Simulation summary

- ZnTiNb₂O₈ (P2): r2SCAN rms displacement along one axis at 298 K (Zn) 0.090 Å, rms displacement along one axis at 298 K (Ti) 0.076 Å, rms displacement along one axis at 298 K (Nb) 0.066 Å, rms displacement along one axis at 298 K (O) 0.078 Å
- SrCa₃Au (P2₁/m): r2SCAN quadrupole coupling size (Au) 205 MHz, highest NQR line (Au) 103 MHz
- Ti5NbMn4 (P4/mmm): r2SCAN + SOC magnetic anisotropy constant -0.084 MJ/m³, magnetic anisotropy energy -0.019 meV per magnetic atom
- Bi₆GeTe₁₀ (R-3m), n-type conduction: r2SCAN + SOC (remark: The undoped crystal's own electrons and holes change the coefficient by 10 μV/K or more up to 10¹⁹ per cm³ at 300 K, up to 10¹⁹ at 600 K and up to 10²⁰ at 900 K, and the second set's often at heavier doping and lower temperature too. Those values hang on the gap, and on giving electrons and holes the same relaxation time. r2SCAN usually makes a gap too narrow. HSE06 gives these bands a gap of 0.02 eV) highest power factor over relaxation time (with a coefficient of at least 100 microvolt per K, 300 K) 3.4 ×10¹⁰ W/(m K² s), highest power factor over relaxation time (with a coefficient of at least 100 microvolt per K, 600 K) 7.7 ×10¹⁰ W/(m K² s), highest power factor over relaxation time (with a coefficient of at least 100 microvolt per K, 900 K) 13 ×10¹⁰ W/(m K² s)
- Ba₂Ca(BO₃)₂ (C2/m): r2SCAN mean linear thermal expansion at 300 K 12.8 ppm/K, fully quasi harmonic thermal expansion at 300 K 13.9 ppm/K, mean Gruneisen parameter at 300 K 1.40, thermal pressure at 300 K 2.9 MPa/K, zero point swelling 0.79 % of volume, volume at 300 K 14.06 Å³/atom [experiment: volume 13.76 Å³/atom (diffraction)]
- MoSe₂(0001) [P6₃/mmc]/InPO₄(001) [Cmcm]: r2SCAN+rVV10 with HSE06 band edges valence offset (film less substrate) 2.05 eV, conduction offset (film less substrate) -1.09 eV
- La6Ru2IrAu (R3): r2SCAN quadrupole coupling size (Au) 163 MHz, highest NQR line (Au) 81.7 MHz
- Ti₃Au₂In₃ (P-62m): r2SCAN quadrupole coupling size (Au) 13.0 MHz, highest NQR line (Au) 7.31 MHz
- GeNb₂O₆ (Cc), Cl_O, site 4a at 0.06 0.08 0.29, in the growth that favours it most: r2SCAN with HSE06 band edges (remark: further charges may be stable) formation energy with Fermi level in mid gap 0.74 eV
- RbGdBeSe₃ (Cmcm): r2SCAN+rVV10 Neel temperature 3.4 K
- MgPtIn₂ (Cmcm): r2SCAN field gradient Vzz (Pt) -9.23 ×10²¹ V/m², field gradient's asymmetry (Pt) 0.08
- ZnGaAlTeSe3 (P1): r2SCAN+rVV10 rms displacement along one axis at 0 K (Zn) 0.049 Å, rms displacement along one axis at 0 K (Ga) 0.045 Å, rms displacement along one axis at 0 K (Al) 0.052 Å, rms displacement along one axis at 0 K (Te) 0.039 Å, rms displacement along one axis at 0 K (Se) 0.044 Å
- LaRhSbO₆ (P312): r2SCAN rms displacement along one axis at 0 K (La) 0.035 Å, rms displacement along one axis at 0 K (Rh) 0.031 Å, rms displacement along one axis at 0 K (Sb) 0.030 Å, rms displacement along one axis at 0 K (O) 0.057 Å
- Rb₂Au₂Pb (C2/c): r2SCAN field gradient Vzz (Au) 25.3 ×10²¹ V/m², field gradient's asymmetry (Au) 0.53
- PtCrO₂ (R-3m): r2SCAN Curie Weiss temperature -233 K
- cubic BAs (F-43m), C_As-Be_B: HSE06 transition level above valence band (-1/-2) 0.46 eV, transition level below conduction band (-1/-2) 1.36 eV
- BaNb2O6 (Pbam), Cl on O's site, site 4h at 0.2 0.54 0.5, in the growth that favours it most: r2SCAN with HSE06 band edges (remark: further charges may be stable) formation energy with Fermi level at valence band top (charge +1) -1.50 eV, formation energy with Fermi level at valence band top (charge 0) 2.15 eV
- (O₂)FeF₆ (P-1): r2SCAN+rVV10 hole mass (at 11° from c) 8.3 m_e, hole mass (at 12° from b) 46 m_e
- Sr₃N (P6₃/mcm): r2SCAN+rVV10 states at Fermi level 0.46 per eV per atom, unenhanced Sommerfeld coefficient 4.32 mJ/(mol K²)
- Pd(SO₄)₂ (C2/m), at 300 K: r2SCAN+rVV10 four phonon percent of heat carrying phonons scattering 10, tunnelling percent of conductivity 3
- AlInP₂(001) [P-4m2] [zincblende (100)]/AlAs(100) [F-43m], fit 2: r2SCAN+rVV10 (remark: not checked against measurements) valence offset (film less substrate) -0.08 eV
- Ti₄Ir₂Pd₃ (C2/m): r2SCAN field gradient Vzz (Ir) -9.92 ×10²¹ V/m², field gradient's asymmetry (Ir) 0.64, quadrupole coupling size (Ir) 196 MHz, highest NQR line (Ir) 104 MHz
- Ba₈IrPt₂Au (Cmmm), 197Au Mössbauer parameters: r2SCAN quadrupole splitting (Au) 1.28 mm/s, field gradient Vzz (Au) 11.6 ×10²¹ V/m², field gradient's asymmetry (Au) 0.48
- Tb2Cu(SO4)2(OH)4 (P21/c), at 300 K: r2SCAN lattice thermal conductivity within one 100 nm grain (b) 2.0 W/(m K), lattice thermal conductivity within one 100 nm grain (c) 2.1 W/(m K)